DFT results

| crystal | space group | case | theory | remark | result | lab value |
|---|---|---|---|---|---|---|
| TiNbC2 | P-3m1 | - | MACE-MPA-0 (machine-learned potential) | - | G$_{VRH}$ 115.9 GPa; E$_{Hill}$ 302.6 GPa; C$_{11}$ 401.6 GPa; C$_{12}$ 170.4 GPa; C$_{13}$ 176.4 GPa; C$_{33}$ 491.3 GPa | - |
| chalcopyrite NaPN$_2$ | I$\bar{4}$2d, no. 122 | - | GW (G0W0 from PBE) | - | computed min. direct gap 6.671 eV | - |
| tetragonal Al2 Pt1 Rh1 | P4/mmm, no. 123 | - | PET-OMat-S (machine-learned potential) | without LO-TO splitting | highest-frequency Γ mode without LO–TO splitting 379 cm-1 | - |
| cubic Si2 Ti1 | Fm$\bar{3}$m, no. 225 | - | DFT-LDA | - | volume 17 Å3/atom | Si2 Ti1 (Fddd): volume = 14.14 Å³/atom (diffraction) |
| rutile SnO$_2$ | - | +2.25% biaxial strain in the (001) plane, other dimensions held | rigid-ion Morse (force field) | - | E$_{strained}$ − E$_{unstrained}$ 17.38 meV atom⁻¹; mean biaxial stress (tension positive) 9.725 GPa | - |
| HfTi2N3 | I4/mmm | - | GGA-PBEsol | - | room-temperature resistivity 24 μΩ-cm | - |
| TaMoC2 | P-3m1 | - | SevenNet-0 (machine-learned potential) | - | volume 11 Å3/atom | - |
| CsCl-type RuSi | Pm$\bar{3}$m, no. 221 | - | r²SCAN | - | EPC constant λ 0.159; mean free path of electrons at 300 K 42.15 nm | - |
| wurtzite CdSe | P6$_3$mc, no. 186 | - | GGA-PBE | - | G$_{VRH}$ 14.59 GPa; E$_{Hill}$ 39.49 GPa; C$_{11}$ 65.39 GPa; C$_{12}$ 37.40 GPa; C$_{13}$ 30.88 GPa | shear modulus = 15 GPa (polycrystal, 298 K), Young's modulus = 42 GPa, C11 = 74.1 GPa, C12 = 45.16 GPa (hexagonal, single crystal, 298 K), C13 = 39.26 GPa (single crystal, 298 K) |
| BAlN2 | P-4m2 | - | PET-OMAD-S (machine-learned potential) | - | average lattice thermal conductivity at 300 K 109.8 W/mK; phonon thermal conductivity perpendicular to the c-axis at 300 K 120.2 W/mK; c-axis component of the lattice thermal conductivity tensor at 300 K 89.04 W/mK; directionally averaged lattice thermal conductivity at 300 K without isotope scattering 112.4 W/mK | - |
| tetragonal Ag1 Ti2 | I4/mmm, no. 139 | -1.5% biaxial strain in the (001) plane | GGA-PBE | - | volume 17 Å3/atom | - |
| RbO3I | R3m | - | PET-OMAD-S (machine-learned potential) | - | C$_{44}$ 16.71 GPa; highest phonon frequency at q = 0 for the cell used in the calculation 717.4 cm-1; isotropic Poisson ratio (VRH) 0.209; longitudinal acoustic velocity (polycrystalline average) 3.162 km s⁻¹; transverse wave speed c$_T$ in a polycrystalline solid 1.918 km s⁻¹; elastic Debye temperature θ$_D$ 241.7 K | - |
| tetragonal Ag1 Ni1 Rh2 | I4/mmm, no. 139 | - | GGA-PBEsol | - | in-plane Drude plasma frequency 6.412 eV; ħω_p,c 4.823 eV; orientationally averaged ρλ figure of merit 5.867 10⁻¹⁶ Ω m²; in-plane ρλ product 5.354 10⁻¹⁶ Ω m²; ρ × λ parallel to the c axis 7.258 10⁻¹⁶ Ω m²; isotropic Poisson ratio (VRH) 0.340 | - |
| LaPb3 | Pm-3m | - | GGA-PBE | - | volume 31 Å3/atom | volume = 29.52 Å³/atom (diffraction) |
| NaTl-type LiZn | Fd-3m | +5.4% shear strain between [001] and [110] | optB88-vdW | - | D(E) averaged from about 0.2 eV below to about 0.2 eV above E$_F$ 0.309 states/eV per atom; avg. Fermi velocity v$_F$ 9.960 10⁵ m/s; orientationally averaged unscreened plasma frequency 7.875 eV; orientationally averaged ρλ figure of merit 8.468 10⁻¹⁶ Ω m²; E$_{strained}$ − E$_{unstrained}$ 7.698 meV atom⁻¹; shear stress component 3.162 GPa | - |
| hexagonal VB$_2$ | - | - | r²SCAN | - | D(E) averaged from about 0.2 eV below to about 0.2 eV above E$_F$ 0.379 states/eV per atom; avg. Fermi velocity v$_F$ 5.147 10⁵ m/s; G$_{VRH}$ 256.3 GPa; E$_{Hill}$ 596.7 GPa; C$_{11}$ 718.8 GPa; C$_{12}$ 122.3 GPa | Young's modulus = 510 GPa |